## TiNbGe2Si2 in C2, -0.8% uniaxial strain along [010]
DFT-r2SCAN results
cell volume per atom: 15.0 Å^3/atom

## GeBi2Te4 in R-3m, +1% biaxial strain in the (10-10) plane
r2SCAN+rVV10 results
hole effective mass mh* harmonically averaged over directions: 0.220 m_e
strain energy per atom: 1.180 meV/atom
⟨σ∥⟩ (tension positive): 0.577 GPa

## TaNb3N4 in C2/c
DFT-r2SCAN results
ΔEf: -1.34 eV per atom

## C16H12N8Se2 in P-1
MACE-MPA-0+D3(BJ) (machine-learned potential) results
cell volume per atom: 11.9 Å^3/atom

## TiAg5 in Cmmm, on the lattice of MnAg5
DFT (LDA) results
magnetic moment: 0.17 μB/atom

## C2H8CdI2N4Te2 in P2_1/c
rVV10 results
lowest optical phonon frequency at Γ (imaginary shown as negative): 12.47 cm⁻¹

## MnAg3 in P4/nmm
DFT-r2SCAN results
calculated energy gap: 0.00 eV

## Al3MoC4 in R-3m
DFT-r2SCAN results
crystal density: 4.781 g/cm3
nearest-neighbor distance averaged over all atoms: 2.112 Å
lattice constant a: 2.978 Å
unit cell dimension c: 30.51 Å
mean bond length between the Al site and its 6 nearest neighbours: 2.138 Å

## GeTe3 in P2_1/m
r2SCAN+rVV10 results
cell volume per atom: 29.0 Å^3/atom

## W2Mo2Ni in P1, +1.5% biaxial strain in the (001) plane
DFT-PBEsol results
remark: doubtful: it relaxed to a cell whose proportions differ from the given one's by over 8%
cell volume per atom: 14.8 Å^3/atom

## GeMg4O5 in I4/mmm
HLE17 results
median energy of optical transitions: 5.157 eV

## Cu2SiSe3 in P2_1/c, +1.5% biaxial strain in the (001) plane
DFT-r2SCAN results
calculated Eg^dir: 1.273 eV

## Mg3Nb6O11 in P-3m1, +1.5% biaxial strain in the (10-10) plane, other dimensions held
GW (G₀W₀@r2SCAN) results
calculated energy gap: 1.15 eV

## Cr4FeAl2O in P-3m1
DFT-PBEsol results
DOS near EF (about ±0.2 eV): 1.111 states/eV per atom
spin polarisation near the Fermi level: 18.62 %
maximum site-projected spin moment: 0.831 μB

## C4H12F4O2Se2Sn2 in P-1, +2.4% uniaxial strain along [100]
HSE06+D3 results
remark: doubtful: the cell may not be fully relaxed
conduction-band effective mass: 1.28 m_e

## Pb2Hg3ZnS6 in P3m1
DFT-HSE06 results
calculated Eg^dir: 1.374 eV
hole effective mass mh* harmonically averaged over directions: 0.398 m_e

## BaSrO2 in P-6m2, -2% uniaxial strain along [11-20]
DFT-PBEsol results
cell volume per atom: 18.1 Å^3/atom

## Cs2RuI6 in Fm-3m
MACE-MPA-0 (machine-learned potential) results
ΔEf: -0.92 eV per atom

## KNaTa2O6 in Amm2, +3% biaxial strain in the (001) plane
MACE-MPA-0 (machine-learned potential) results
strain energy per atom: 23.89 meV/atom
⟨σ∥⟩ (tension positive): 9.550 GPa

## TiCo2Zn3 in Cmmm
DFT-r2SCAN results
DOS near EF (about ±0.2 eV): 0.684 states/eV per atom
spin polarisation near the Fermi level: -42.53 %
maximum site-projected spin moment: 1.518 μB

## hexagonal diamond (C)
DFT-r2SCAN results
cell volume per atom: 5.7 Å^3/atom
experiment: volume 5.56 Å³/atom (diffraction)

## BiSb3Te3 in R-3m
rVV10 results
cell volume per atom: 34.5 Å^3/atom

## MgLa2SiO6 in R-3
DFT-PBEsol results
hole effective mass mh* harmonically averaged over directions: 1.758 m_e
GH: 59.01 GPa
VRH Young's modulus: 159.4 GPa
elastic constant C11: 257.6 GPa
elastic constant C12: 163.6 GPa

## Sr2CuCrO3S in Pmmn, spins up-down-up-down
DFT-PBEsol results
magnetic moment: 0.00 μB/atom